DFT results

Ga2Si4O11 (P-1) / r2SCAN+rVV10 / density: 3.13 g/cm³ / energy above competing phases: 83 meV/atom / cohesive energy: 6.04 eV/atom
tetragonal NiV₈ (I4/mmm), (210) facet, without spin polarization / DFT-r2SCAN / work function: 4.07 eV
ZrNiAl (P-62m) / PBEsol, harmonic / lowest optical phonon at Γ (negative if imaginary) by PBEsol: 144 cm⁻¹ / highest phonon at Γ without the LO shift by PBEsol: 334 cm⁻¹ / lowest phonon among the waves that double the cell (negative if imaginary) by PBEsol: -29 cm⁻¹ / most imaginary phonon (negative, or 0 if there is none) by PBEsol: -29 cm⁻¹ / top of the phonon spectrum by PBEsol: 368 cm⁻¹
La4Te3 (Cmmm) / DFT-r2SCAN / net moment: 0.00 μB per atom
tetragonal ZnLiRbO₂ (I-4m2) / DD-r2SCANH with spin-orbit coupling / excess of the least direct gap over the band gap by DD-r2SCANH: 0.09 eV
monoclinic Ta₂NiZn₂O₈ (C2/c) / DFT-r2SCAN / volume: 11.0 Å³ per atom
orthorhombic Fe₆TbGe₆ (Immm) / DFT-r2SCAN (remark: 4f moments left out) / largest atomic moment: 2.55 μB / magnetisation: 0.00 T / size of the spin polarisation at Fermi level: 0.00 % / lead of parallel spins over the best other order: -5 meV per magnetic atom
gamma-MgH₂ (Pbcn) / r2SCAN+rVV10 / density: 1.48 g/cm³ / energy above competing phases: -273 meV/atom / cohesive energy: 2.44 eV/atom [experiment: MgH2 (P42/mnm): density = 1.38 g/cm³, cohesive energy = 2.27 eV per atom]
tetragonal Al₂CuAsSe₂ (I-4m2) / Boltzmann equation in r2SCAN+rVV10 / ratio of the best direction's lattice thermal conductivity to the worst's at 300 K by the Boltzmann equation in r2SCAN: 2.07 / lattice thermal conductivity in its worst direction at 300 K by the Boltzmann equation in r2SCAN: 5.17 W/(m K) / mean width of the phonons, as a share of their frequency, in r2SCAN with dispersion forces at 300 K: 1.2 % / mean lattice thermal conductivity at 300 K by the Boltzmann equation in r2SCAN: 8.85 W/(m K)
monoclinic FeO (C2/c), temperature: 300, grain: 1 / DFT-HSE06 / share of the heat-carrying phonons' scattering that is by four-phonon collisions at 300 K by the Boltzmann equation in HSE06: 8.1 % / free path beyond which half of the heat is carried at 300 K by the Boltzmann equation in HSE06: 15.7 nm
monoclinic Ti₃Sr₂O₈ (C2/m) / DFT-r2SCAN / energy of formation: -3.38 eV per atom
tetragonal HgMgSi₂P₄ (I-4) / r2SCAN+rVV10 / density: 4.05 g/cm³ / energy above competing phases: -2 meV/atom / cohesive energy: 3.63 eV/atom
cubic AuAg₃Te₂ (I4₁32) / r2SCAN0 / volume: 24.1 Å³ per atom [experiment: volume = 23.37 Å³/atom (diffraction)]
Mg2Ag5Cd5 (C2/m) / DFT-r2SCAN / plasma energy in r2SCAN: 7.86 eV / resistivity at 300 K of a square wire 8 nm wide in r2SCAN: 17.2 μΩ cm / phonon-limited resistivity at 77 K by Ziman's formula in r2SCAN: 1.13 μΩ cm / Drude lifetime of the electrons at 300 K in r2SCAN: 14.7 fs / rise of the phonon-limited resistivity with temperature at 300 K in r2SCAN: 0.345 % per K / ratio of the highest to the lowest resistivity by direction: 1.03
monoclinic Ga₂Ag₂SeS₃ (C2) / DD-r2SCANH with spin-orbit coupling / calculated band gap: 2.33 eV
monoclinic IrK₄O₄ (C2/m) / DFT-r2SCAN / energy of formation: -1.40 eV per atom